{"formula": "hexagonal GaP", "case": "(112̄0) plane strained biaxially by +3%", "xc": "GFN1-xTB (tight binding)", "volume [Å3/atom]": 24, "experiment": "unstrained GaP (F-43m): volume = 20.24 Å³/atom (diffraction)"}
{"formula": "rhombohedral As₂In₅P₃", "sg": "R3m", "xc": "GGA-PBEsol", "volume [Å3/atom]": 26}
{"formula": "tetragonal AgIn₂LiS₄", "sg": "I4̄", "case": "in the LiAgGa₂S₄ lattice", "xc": "DD-r2SCANH", "theoretical minimum direct band gap [eV]": 3.180}
{"formula": "AuPt2Zn", "sg": "I-4m2", "case": "-2% biaxial strain in the (001) plane", "xc": "r2SCAN+D3(BJ)", "volume [Å3/atom]": 15}
{"formula": "trigonal Ca₃O₈Zn₅", "sg": "P3m1", "xc": "DFT-LDA", "mh* (harmonic average over directions) [m_0]": 1.174}
{"formula": "cubic Co₄IrSc", "sg": "F4̄3m", "xc": "r2SCAN+rVV10", "total magnetic moment per atom [μ_B/atom]": 1.2}
{"formula": "rhombohedral NaScSe₂", "sg": "R3m", "case": "in the ScAgSe₂ lattice", "xc": "HISS", "theoretical minimum direct band gap [eV]": 3.751}
{"formula": "orthorhombic Al₄As₂NP", "sg": "Amm2", "xc": "PET-MAD-S 1.6 (machine-learned potential)", "elastic Debye temperature θD [K]": 478.8}
{"formula": "tetragonal AgAl₄Ti₅", "sg": "P4/mmm", "xc": "PET-MAD-S 1.6 (machine-learned potential)", "remark": "without LO-TO splitting", "ω_max(Γ) [cm-1]": 331}
{"formula": "Ti3S2Se4", "sg": "P-3m1", "xc": "HSE06+D3(BJ)", "remark": "doubtful: it includes the strain energy of another functional's geometry", "formation energy per atom [eV/atom]": -1.4}
{"formula": "CuHgAs", "sg": "P63mc", "xc": "GGA-PBEsol", "remark": "without LO-TO splitting", "ω_max(Γ) [cm-1]": 205}
{"formula": "cubic H₆IrKNaRb", "sg": "F4̄3m", "xc": "HSE", "electron effective mass m* [m_0]": 0.47}
{"formula": "monoclinic Ag₂Au", "sg": "C2/m", "case": "(001) plane strained biaxially by -2.25%", "xc": "OFR2", "volume [Å3/atom]": 17}
{"formula": "cubic In₅MgO₈", "sg": "F4̄3m", "xc": "MACE-MPA-0 (machine-learned potential)", "shear modulus (VRH average) [GPa]": 46.48, "Young's modulus (Voigt–Reuss–Hill average) [GPa]": 121.7, "C11 [GPa]": 158.6, "C12 [GPa]": 80.53, "C44 [GPa]": 52.22, "highest zone-center phonon frequency of the computed cell [cm-1]": 499.9}
{"formula": "trigonal NiO₈Re₂", "sg": "P3̄m1", "xc": "RS-DDH", "total magnetic moment per atom [μ_B/atom]": 0.2}
{"formula": "monoclinic HgK₂SSe₃Sn", "sg": "Cm", "xc": "r²SCAN", "remark": "doubtful", "ε∞ (isotropic average)": 5.234, "n∞ (orientational average)": 2.288}